According to AM05, N2VW [P4/mmm] (remark: doubtful) has a spin polarization P close to the Fermi level of 12.75 % and a highest spin moment of any atom of 0.486 Bohr magnetons.

At the PBE level, a 2D sheet of MoSeTe (uniaxially strained by +3% along a shortest lattice vector, transverse dimensions unchanged) (remark: doubtful) shows an ionization energy of 4.84 eV.

According to SevenNet-0 (machine-learned potential), B2 TiZn has a volume of 15.6 Å³ per atom.

According to r2SCAN, L12 LaPd3 has a lowest q = 0 optical phonon frequency ν_opt (minus sign if imaginary) of 96.04 1/cm.

According to SevenNet-l3i5 (machine-learned potential), PdPtSi [F-43m] has a lowest q = 0 optical phonon frequency ν_opt (minus sign if imaginary) of 151.7 1/cm.

At the r²SCAN+D3(BJ) level, TaNbSe2Te2 [P3m1] shows a volume of 24.7 Å³ per atom.

According to HSE06, FPV [Cmmm] (remark: not the ground state) has a net magnetic moment μ of 0.42 μB/atom.

At the revPBE+D3(BJ) level, AlGa4P5 [Imm2] (-3.6% biaxial strain parallel to (001), zero out-of-plane strain) (remark: doubtful: differences from other cells or methods may come from unequal k-meshes, smearings or other settings) shows an effective mass of electrons of 0.32 m0.

At the rSCAN level, AlCr2SbSe6 [R3] shows a net magnetic moment μ of 0.60 μB/atom.

At the AM05 level, InTe (indium monotelluride) [Fm-3m] (pressure: 1 GPa) shows a volume of 29.1 Å³ per atom. Measurements on InTe (Fm-3m) at ambient pressure find a volume of 29.22 Å³/atom (diffraction).

According to GW (G₀W₀@PBE), α-calcium fluoride (+2.4% biaxial strain parallel to (001), zero out-of-plane strain) has a calculated E_g of 10.24 eV. Experimentally, unstrained CaF2 (Fm-3m) has a band gap of 12.6 eV.

According to PBE, S3TeZn4 [Cm] (pressure: 2 GPa) has a length of lattice vector a of 14.61 Å, a unit cell dimension b of 3.944 Å, a lattice parameter c of 6.803 Å, a crystallographic density D_x of 4.643 g/cm³, an average nearest-neighbor distance of 2.378 Å and a smallest first-neighbour distance of sulfur of 2.332 Å.